We ran HSE06 on the (100) facet of tetragonal intermetallic Zn₇Al [I4/mmm] (t_film = 3.9 Å) and found that its calculated band gap is 0.00 eV.

When orthorhombic CdHg₂STe₃Zn [Amm2] is calculated with LDA, the calculated band gap is 0.00 eV.

When Ge4Se3Te [P21/m] is calculated with mBEEF, the hole mass (harmonic mean over directions) is 0.505 m_e.

When Mg substituting for Ca (6-fold site) in Ca4IrO6 [R-3c] (1 in 16) is calculated with TASK, the net spin moment of the cell is 4 μB and the largest spin moment on one atom is 0.633 μB.

We ran vdW-DF-C09 on the (010) surface of Cd4ZnS4Se [Imm2] (4.1 Å film) (remark: doubtful: it includes the strain energy of another functional's geometry) and found that its surface energy is 0.54 J/m².

We ran revTPSS on the (112̄0) facet of trigonal SeSn₃Te₂ [P3̄m1] (t_film = 6.5 Å) (remark: doubtful: it includes the strain energy of another functional's geometry) and found that its surface energy is 0.46 J/m².

We ran PBEsol on the (010) facet of monoclinic Cd₄HgSeTe₄ [Cm] (t_film = 9.1 Å) and found that its surface energy is 0.25 J/m².

When a neutral O vacancy (next to 2 Pt and 1 Sn) in SnPtO4 [P2/m] (24-atom cell) is calculated with PBEsol, the mean outward shift of the defect site's first shell of neighbours is -0.032 Å and the largest shift of a host atom is 0.073 Å.

When an ultrathin sheet of HfZrSnS₆ (hafnium zirconium tin sulfide) is calculated with HSEsol, the electron affinity is 5.68 eV.

We ran PBEsol+DMFT on RhCo3Ni2 [Pm] and found that its calculated band gap is 0.00 eV.

When monoclinic CaGaI₃ (calcium gallium iodide) [C2/m] is calculated with r²SCAN, the shortest distance between two atoms is 3.124 Å.

We ran PBEsol on the (112̄0) facet of rhombohedral Cd₄ZnO₅ (cadmium zinc oxide) [R3m] (t_film = 7.0 Å) and found that its ionization energy is 5.76 eV.

When tetragonal CoNi₄PdPt₂Si₄ [I4mm] is calculated with vdW-DF-C09, the formation energy is -0.61 eV per atom.

We ran SCAN+rVV10 on Sc3SnCN [P-3m1] (remark: doubtful) and found that its density of states within about 0.4 eV of the Fermi level is 0.345 states/eV per atom.

When tetragonal intermetallic RhCo [P4/mmm] is calculated with r²SCAN, the magnetic moment is 1.53 μB per atom.

When an ultrathin sheet of 4H-gallium(II) selenide (1-layer slab) is calculated with rev-vdW-DF2, the ionization energy is 6.03 eV. Experimentally, GaSe (P-6m2) has an ionisation energy of 5.4 eV (ultraviolet photoemission in ultrahigh vacuum).

When a slab cut parallel to the (112̄0) plane of PtFeO₂ (platinum iron oxide) (≈8-Å-thick layer with the outermost Fe substituted by Co, indices in the ordered crystal's lattice basis) is calculated with HSE06, the largest spin moment on one atom is 2.482 μB.

When orthorhombic Ca₂HfO₄ (calcium hafnium oxide) [Pbam] is calculated with LDA (remark: doubtful: it includes the strain energy of another functional's geometry), the formation energy is -3.70 eV per atom.

We ran PBEsol on a germanium dopant on a gallium site (GeGa) (site 3 of 4) in monoclinic intermetallic CaNi₄Ga₈ [C2/m] (1 of 16 replaced) and found that its density of states within about 0.4 eV of the Fermi level is 0.367 states/eV per atom.

We ran LDA+U on the (110) facet of monoclinic strontium pyrovanadate (Sr₂V₂O₇) [C2/m] (t_film = 17.6 Å) and found that its electron affinity is 2.79 eV.

We ran HSE06 on a carbon dopant on a sulfur site (CS) in rock-salt scandium monosulfide [Fm3̄m] (1 of 16 replaced) and found that its density of states within about 0.4 eV of the Fermi level is 0.438 states/eV per atom.

We ran LDA on monoclinic AsBrS [P2₁/m] and found that its calculated band gap is 1.16 eV. Experimentally, AsBrS (phase not stated) has an optical gap of 2.67 eV (absorption edge).

We ran BEEF-vdW on tetragonal intermetallic HfCo₄Al₃ [P4/mmm] and found that its density of states within about 0.4 eV of the Fermi level is 0.519 states/eV per atom, its spin polarisation near the Fermi level is 26.31 % and its largest spin moment on one atom is 0.351 μB.

We ran HSE06 on the (010) facet of monoclinic As₂Ni₃Sb₂ [P2₁/c] (t_film = 12.7 Å) and found that its work function is 4.86 eV.

When the (110) surface of MgCd4O5 [I4/mmm] (4.6 Å film) is calculated with PBEsol, the electron affinity is 4.58 eV.

When the (110) facet of tetragonal intermetallic MgTaRh₂ [P4/mmm] (t_film = 8.6 Å) is calculated with PBEsol, the work function is 4.49 eV.

We ran vdW-DF3-opt1 on orthorhombic intermetallic Ba₆Mg₂In [Fmmm] and found that its calculated band gap is 0.00 eV.

We ran N12 on triclinic intermetallic PtCu₅Ni [P1] (remark: doubtful: it includes the strain energy of another functional's geometry) and found that its formation energy is -0.08 eV per atom.

When a zirconium dopant on a magnesium site (ZrMg) in pyrite-type magnesium peroxide (1 of 8 replaced) is calculated with HSE06, the calculated widest gap near the Fermi level is 3.957 eV and the calculated gap between filled and empty levels is 3.957 eV. In experiments on MgO2 (Pa-3), the optical gap is 4.41 eV (nanostructure, UV-Vis absorption).

We ran r²SCAN on the (11-20) surface of Nb2GaC MAX phase [P63/mmc] (6.2 Å film) and found that its mean distance to the nearest neighbour is 2.226 Å, its distance between the film's outermost nuclei is 4.628 Å and its shortest distance between two atoms is 2.054 Å.

When a carbon dopant on an oxygen site (CO) (site 1 of 3) in orthorhombic Sr₂Cu₃O₅ (strontium copper oxide) [Cmmm] (with 10% carbon) is calculated with r²SCAN, the density of states within about 0.4 eV of the Fermi level is 0.310 states/eV per atom.

When hexagonal intermetallic Ti₂FeAl₃ [P6₃/mmc] is calculated with SOGGA, the density of states within about 0.4 eV of the Fermi level is 1.094 states/eV per atom, the spin polarisation near the Fermi level is 0.71 % and the largest spin moment on one atom is 0.159 μB.